First-principles data

Task: estimate the HSE06@PBE result for a neutral Te monovacancy (VTe) in ordered WSe1.5Te0.5 (P3m1) (supercell size: 24 atoms).
Answer: computed widest DOS gap near the Fermi level EF 1.109 eV and computed HOMO-LUMO energy gap ΔEHL 1.109 eV

Task: estimate the HSE06@PBE result for the (11-20) facet of sodium yttrium chloride (Na3YCl6) (R-3) (14.1 Å thick film).
Answer: CBM depth below vacuum 2.00 eV

Q: What does CHGNet 0.3.0+D3(BJ) (machine-learned potential) give for a two-dimensional (2D) nanosheet of cadmium(II) chloride (CdCl2) (R-3m) (4 monolayers)?
A: The energy of cleavage is 0.16 J/m^2.

Task: estimate the DFT (PBEsol) result for the (110) surface of NaNO2 (Imm2) (15.2 Å film).
Answer: CBM depth below vacuum 3.33 eV

Q: What does SevenNet-0 (machine-learned potential) give for Ba2LaO6Ta(010) surface (C2/m) (12.1 Å thick film)?
A: The surface energy γ is 0.90 J/m^2.

Task: estimate the DFT (PBE) result for the (001) facet of iron monoboride (FeB) (Cmcm) (5.9 Å thick film).
Answer: computed band gap 0.00 eV
As measured, bulk FeB (Pnma) has a band gap of 0 eV (a metal, no gap).

Q: What does WC give for neutral interstitial Se (Se(i)) in orthorhombic iron diselenide (supercell size: 24 atoms) (remark: doubtful)?
A: The net μ_spin per cell is 1.989 μ_B.

Q: What does DFT (PBEsol) give for the (11-20) surface of InAlN2 (P3m1) (8.3 Å film)?
A: The average nearest-neighbor distance is 1.919 Å, the slab thickness d between the centres of the outermost atoms is 7.005 Å and the minimum interatomic distance is 1.811 Å.

Q: What does DFT (PBE) give for Mn substituting for Ru in RuAl2 (I4/mmm) (1 in 9)?
A: The substitution energy E_sub is 1.31 eV.

Q: What does DFT (PBE) give for the (11-20) surface of FePd (R-3m) (4.0 Å film)?
A: The magnetic moment per atom is 1.68 Bohr magnetons per atom.

Task: estimate the DFT (PBEsol) result for the (001) surface of RuTe2 (Pa-3) (12.9 Å film).
Answer: computed band gap 0.30 eV
In experiments on bulk RuTe2 (Pa-3), the band gap is 0.39 eV (single crystal, optical absorption).

Q: What does PET-MAD-S 1.6+D3(BJ) (machine-learned potential) give for chalcopyrite copper aluminum sulfide?
A: The mean atomic volume is 18.1 Å^3/atom.
Experiment gives it a volume of 18.38 Å³/atom (diffraction).

Q: What does HSE03 give for a Ge dopant on a P site (GeP) in NaPSn (Cmc21) (at a (10-10) biaxial strain of +1% (ordered structure's axes), site fraction 1/8)?
A: The computed widest DOS gap near the Fermi level EF is 0.593 eV, the computed HOMO-LUMO energy gap ΔEHL is 0.000 eV and the maximum site-projected spin moment is 0.193 μ_B.
When undoped NaPSn (P63mc) is measured, the band gap is 0.95 eV (powder, diffuse reflectance).

Task: estimate the PET-OMAD-S (machine-learned potential) result for hexagonal molybdenum phosphide(11-20) surface (8.1 Å thick film).
Answer: surface energy γ 2.54 J/m^2

Task: estimate the DFT (PBEsol) result for C40 niobium disilicide(0001) surface (P6422) (11.0 Å thick film).
Answer: WF 4.13 eV
As measured, NbSi2 (P6222) has a work function of 4.34 eV.

Task: estimate the DFT (PBE) result for ordered Ge0.4Si0.6 (Cm).
Answer: computed band gap 0.53 eV

Q: What does PBE+D3 give for an As dopant on a P site (AsP) in boron phosphide (BP) (I-4m2) (+1.6% biaxial strain in the (001) plane, 1/16 doping)?
A: The substitution energy E_sub is 0.82 eV.

Task: estimate the DFT (PBEsol) result for B12P6As3BiSb2 (Pm).
Answer: enthalpy of formation 0.00 eV per atom

Task: estimate the DFT (PBE) result for an As dopant on a C site (AsC) (site 3 of 6) in C2SiTa (P3m1) (sublattice concentration 1/18) (remark: doubtful: it includes the strain energy of another functional's geometry).
Answer: substitution energy E_sub 1.66 eV

Q: What does PET-OMAD-S (machine-learned potential) give for γ-MoC (P-6m2)?
A: The enthalpy of formation is -0.22 eV per atom.
Experiment gives it a formation enthalpy of -8.4 kJ/mol, or -0.0435 eV/atom (simple hexagonal, 298 K).

Q: What does SCAN give for a (111) slab of lithium telluride (Li2Te) (≈11 Å thick, Li → Na substitution at the outermost Li sites)?
A: The IP is 2.89 eV.

Q: What does optB88-vdW give for a neutral Ge-on-Sn antisite defect (GeSn) (site 2 of 2) in ordered Sn0.25Ge0.75 (P3m1) (32-atom simulation cell, Sn-rich chemical potentials) (remark: doubtful: it includes the strain energy of another functional's geometry)?
A: The E_f is -0.37 eV.

Q: What does DFT (PBEsol) give for a (110) slab of gallium antimonide (GaSb) (≈11 Å thick, Sb → As substitution at the outermost Sb sites)?
A: The IP is 4.67 eV.

Task: estimate the DFT (PBE) result for a Pt dopant on a Ru site (PtRu) in LaRu2Si2 (I4/mmm) (sublattice concentration 1/10).
Answer: substitution energy E_sub -0.74 eV